formula	symmetry	case	theory	remark	result	experimental value
Ni3AuIn2(100) surface	I4mm, no. 107	film thickness 3.9 Å	DFT-PBEsol	-	mean density of states in a window of roughly ±0.2 eV centred on E_F 0.998 states/eV per atom	-
FePtSi4(11-20) surface	R-3m, no. 166	film thickness 7.6 Å	DFT-PBEsol	doubtful	mean density of states in a window of roughly ±0.2 eV centred on E_F 0.517 states/eV per atom	-
Mn3Sn(0001) surface	P63/mmc, no. 194	film thickness 8.6 Å	optB86b-vdW	-	mean density of states in a window of roughly ±0.2 eV centred on E_F 1.127 states/eV per atom; near-E_F spin polarization -10.71 %; largest single-site spin moment (m_max) 2.843 μB	-
TiTaC2(11-20) surface	R-3m, no. 166	film thickness 9.3 Å	DFT-PBE	-	mean density of states in a window of roughly ±0.2 eV centred on E_F 0.377 states/eV per atom	-
NbSTe	R3m	-	vdW-DF-C09	-	mean density of states in a window of roughly ±0.2 eV centred on E_F 0.822 states/eV per atom; Fermi velocity averaged over the Fermi surface 3.266 10⁵ m/s	-
Co2NiSi6	Immm, no. 71	-	DFT-PBE	-	mean density of states in a window of roughly ±0.2 eV centred on E_F 0.243 states/eV per atom	-
anti-CdI2-type Ti2O(10-11) surface	P-3m1, no. 164	film thickness 11.4 Å	DFT-r2SCAN	-	mean density of states in a window of roughly ±0.2 eV centred on E_F 0.530 states/eV per atom	-
NiCoS2	P-3m1, no. 164	-	DFT (LDA)	-	mean density of states in a window of roughly ±0.2 eV centred on E_F 0.862 states/eV per atom; Fermi velocity averaged over the Fermi surface 3.134 10⁵ m/s	-
Ti2CN	Cmmm	(010) surface, 10.6 Å film	DFT-PBEsol	-	mean density of states in a window of roughly ±0.2 eV centred on E_F 0.328 states/eV per atom	-
TiNbC2(11-20) surface	R-3m, no. 166	film thickness 6.2 Å	DFT (LDA)	-	mean density of states in a window of roughly ±0.2 eV centred on E_F 0.548 states/eV per atom	-
Ag	-	film, in (0001) orientation,, thickness ~12 Å, Al replacing the outermost Ag atoms	BLYP	-	mean density of states in a window of roughly ±0.2 eV centred on E_F 0.331 states/eV per atom	-
LaRu2Si2	I4/mmm, no. 139	-	DFT-PBE	-	mean density of states in a window of roughly ±0.2 eV centred on E_F 0.451 states/eV per atom	-
1T-TiSe2	-	isolated sheet, 5-layer-thick film	rev-vdW-DF2	-	mean density of states in a window of roughly ±0.2 eV centred on E_F 0.322 states/eV per atom	-
orthorhombic WTe2	-	isolated sheet, 2-layer-thick film	DFT (LDA)	-	mean density of states in a window of roughly ±0.2 eV centred on E_F 0.201 states/eV per atom	-
Ti3CN2	P-3m1, no. 164	-	DFT-PBEsol	-	mean density of states in a window of roughly ±0.2 eV centred on E_F 0.377 states/eV per atom; Hill-averaged shear modulus G_H 204.4 GPa; Young's modulus (Voigt–Reuss–Hill average) 495.7 GPa; second-order elastic constant C11 553.4 GPa; second-order elastic constant C12 145.8 GPa; second-order elastic constant C13 164.7 GPa	-
IrCuAl2(110) surface	P4/mmm, no. 123	film thickness 8.4 Å	DFT-PBEsol	-	mean density of states in a window of roughly ±0.2 eV centred on E_F 0.422 states/eV per atom	-
TiMo(010) surface	Cmmm, no. 65	film thickness 21.0 Å	DFT-r2SCAN	-	mean density of states in a window of roughly ±0.2 eV centred on E_F 1.110 states/eV per atom	-
RuIr(11-20) surface	P-6m2, no. 187	film thickness 8.2 Å	rVV10	-	mean density of states in a window of roughly ±0.2 eV centred on E_F 1.568 states/eV per atom	-
TaN	P-62m	(10-10) surface, 12.1 Å film	DFT-PBE	-	mean density of states in a window of roughly ±0.2 eV centred on E_F 0.350 states/eV per atom	-
SnSi4C3Ge2(11-20) surface	P3m1, no. 156	film thickness 6.9 Å	DFT-PBEsol	doubtful	mean density of states in a window of roughly ±0.2 eV centred on E_F 0.159 states/eV per atom	-
Pt2Pd3	-	film, in (100) orientation,, film thickness ~8 Å, {211}-oriented with respect to the parent cubic axes, Ru in place of the outermost Pd	DFT-PBE	-	mean density of states in a window of roughly ±0.2 eV centred on E_F 1.554 states/eV per atom; near-E_F spin polarization -9.42 %; largest single-site spin moment (m_max) 1.101 μB	-
CoNi2Cu3(110) surface	Pmmm, no. 47	film thickness 4.1 Å	DFT-PBE	-	mean density of states in a window of roughly ±0.2 eV centred on E_F 0.936 states/eV per atom; near-E_F spin polarization -62.87 %; largest single-site spin moment (m_max) 1.922 μB	-
Bi3Se4	R-3m, no. 166	-	r²SCAN+rVV10	-	mean density of states in a window of roughly ±0.2 eV centred on E_F 0.375 states/eV per atom	-
Ni3Fe	I4/mmm, no. 139	-	DFT (LDA)	-	mean density of states in a window of roughly ±0.2 eV centred on E_F 0.981 states/eV per atom; Fermi velocity averaged over the Fermi surface 2.446 10⁵ m/s; near-E_F spin polarization -64.62 %; largest single-site spin moment (m_max) 2.686 μB	Ni3Fe (Pm-3m): ordered moment 2.75 μB (for Fe, neutron diffraction)